Calculated properties

Q: What does HSE give for Ga2 Ni3 W1 (space group P4/mmm, tetragonal)?
A: The electronic DOS in a window of about ±0.2 eV centered on the Fermi energy is 0.419 states/eV per atom.

Q: What does HSE give for B19 WIr (space group Pmma, orthorhombic)?
A: The lowest q = 0 optical phonon frequency ν_opt (minus sign if imaginary) is 74.85 cm⁻¹.

Q: What does r²SCAN give for W3Nb (space group Pmm2) (remark: doubtful)?
A: The electronic DOS in a window of about ±0.2 eV centered on the Fermi energy is 0.689 states/eV per atom.

Task: estimate the GGA-PBEsol result for Rh2O3(II)-type gallia (+0.5% biaxial strain in the (010) plane).
Answer: computed minimum direct energy gap 2.560 eV
Measurements on unstrained Ga2O3 (β, C2/m) find a smallest direct gap of 4.9 eV (ARPES).

Q: What does r²SCAN-L give for Ag1 Au1 In1 Y1 (space group F-43m, cubic)?
A: The electronic DOS in a window of about ±0.2 eV centered on the Fermi energy is 0.379 states/eV per atom and the average band velocity magnitude at EF is 7.429 10⁵ m/s.

Q: What does rigid-ion Morse (force field) give for rutile tin(IV) oxide (space group P42/mnm, tetragonal) (+1% biaxial strain in the (100) plane)?
A: The cell volume per atom is 12.1 A^3/atom.
In the lab, unstrained SnO2 (P42/mnm) shows a volume of 11.92 Å³/atom (diffraction).

Task: estimate the MACE-MPA-0 (machine-learned potential) result for In1 Rh1 Ti4 (space group P4/mmm, tetragonal).
Answer: heat of formation -0.37 eV/atom

Q: What does r²SCAN give for I3 P1 Zn3 (space group Pm, monoclinic) (-3.6% uniaxial strain along [100])?
A: The cell volume per atom is 29.4 A^3/atom.